Simulation summary

With HSE06 hybrid DFT, we obtain for BaSrCa4P2Sb2 (I4mm) a density of 3.115 g/cm³, a mean distance to the nearest neighbour of 2.897 Å, a lattice constant a of 7.459 Å, a lattice constant c of 13.23 Å, a mean distance from Ba to its nearest neighbour of 3.043 Å and a mean distance from Sr to its nearest neighbour of 2.943 Å.
Calculations on Zn3TeSe2 (I212121) with r2SCAN meta-GGA yield a density of 5.976 g/cm³, a mean distance to the nearest neighbour of 2.532 Å, a lattice constant a of 4.113 Å, a lattice constant b of 7.003 Å, a lattice constant c of 18.59 Å and a mean distance from Te to its 4 nearest neighbours of 2.651 Å.
Measurements on H2HgNBr (Pmma) find a = 6.761 Å (on the paper's own axes). Calculations on H2HgNBr (Pmma) with HSE06+D3 yield a density of 5.939 g/cm³, a mean distance to the nearest neighbour of 1.527 Å, a lattice constant a of 6.854 Å, a lattice constant b of 4.528 Å, a lattice constant c of 5.343 Å and a mean distance from Br to its 2 nearest neighbours of 2.474 Å.
Calculations on InLaGa (P-62m) with r2SCAN meta-GGA yield a density of 6.932 g/cm³, a mean distance to the nearest neighbour of 2.970 Å, a lattice constant a of 7.653 Å, a lattice constant c of 4.582 Å and a mean distance from La to its 11 nearest neighbours of 3.389 Å.
Calculations on LiCdInTeSe2 (P1) with HSE06 hybrid DFT yield a density of 4.921 g/cm³, a mean distance to the nearest neighbour of 2.607 Å, a lattice constant a of 7.533 Å, a lattice constant b of 7.535 Å, a lattice constant c of 7.551 Å and a mean distance from Se to its 4 nearest neighbours of 2.605 Å.
With r2SCAN meta-GGA, we obtain for Co2NiPtB4 (Cm) a density of 10.11 g/cm³, a mean distance to the nearest neighbour of 1.949 Å, a lattice constant a of 7.346 Å, a lattice constant b of 3.046 Å, a lattice constant c of 6.090 Å and a β of the conventional cell of 90.16 °.
Calculations on La2Cu2SO3 (R-3m) with DFT (PBEsol) yield a density of 4.836 g/cm³, a mean distance to the nearest neighbour of 2.049 Å, a lattice constant a of 8.047 Å, a lattice constant c of 17.82 Å, a mean distance from O to its nearest neighbour of 1.869 Å and a mean distance from S to its nearest neighbour of 1.918 Å.
With HSE06 hybrid DFT, we obtain for SnGe2C4Si (I-4) a density of 5.731 g/cm³, a mean distance to the nearest neighbour of 1.954 Å, a lattice constant a of 4.623 Å, a lattice constant c of 9.224 Å, a mean distance from Ge to its 4 nearest neighbours of 1.988 Å and a mean distance from C to its 4 nearest neighbours of 2.004 Å.